Calculated properties

Ca2PbCl6 (P-31m, no. 162), (0001) biaxial strain, ε = -1.5%
functional: r2SCAN+D3(BJ)
computed direct gap Eg,dir: 4.517 eV

IrAgCu2Al4 (P3m1, no. 156)
functional: DFT-r2SCAN
electronic density of states near the Fermi level (within about 0.2 eV): 0.220 states/eV per atom

LuCu6O8 (Fm-3m, no. 225)
functional: DFT-HSE06
electronic density of states near the Fermi level (within about 0.4 eV): 0.333 states/eV per atom

ZrSnPtS6 (P3m1, no. 156)
functional: optPBE-vdW
computed direct gap Eg,dir: 1.262 eV

AlNiO3 (R3c, no. 161), constrained to the TiNiO3 lattice
functional: DFT-PBEsol
bulk modulus B: 132 GPa

Fe2CoCuB4 (Imm2, no. 44), under uniaxial strain of -1.6% in the [100] direction
functional: DFT-PBEsol
net magnetic moment μ: 0.18 μB/atom

ordered W0.5Mo0.5S0.25Se1.75 (P3m1, no. 156), (0001) biaxial strain, ε = +1.5%
functional: HSE06@PBE
computed band gap: 0.76 eV

MgPbSn2Te4 (Imma), Imma order with 46% unlike pairs
functional: GAM
energy relative to the P2/m ordering: 0.030 meV per atom

WSSe (Pm, no. 6), under uniaxial strain of +2.25% in the [001] direction
functional: r2SCAN+rVV10
computed direct gap Eg,dir: 1.382 eV
measured: WSSe (alloy, P63/mmc): optical gap = 1.77 eV (1 layer, micro-photoluminescence peak)

ScNi5 (P6/mmm)
functional: r2SCAN+rVV10
net magnetic moment μ: 0.31 μB/atom

V3Rh2 (C2/c, no. 15)
functional: DFT-PBEsol
ΔEf: -0.23 eV/atom

MgTaCo4Ga2 (P4/mmm, no. 123)
functional: DFT-PBEsol
net magnetic moment μ: 0.13 μB/atom

TiNbAlC (P-3m1, no. 164)
functional: PET-OMat-S (machine-learned potential)
average volume per atom: 14.4 Å³/atom

Ni2InCuSn4 (P-3m1, no. 164)
functional: DFT-HSE06
computed band gap: 0.00 eV

Li2Ba2BiSb (Imma), -2% biaxial strain in the (001) plane
functional: DFT-PBEsol
elastic strain energy: 5.104 meV per atom
average in-plane normal stress (+ tensile, − compressive): -1.238 GPa

Lu2Co3NiSi4 (C222, no. 21)
functional: DFT-PBEsol
remark: doubtful
electronic density of states near the Fermi level (within about 0.2 eV): 0.634 states/eV per atom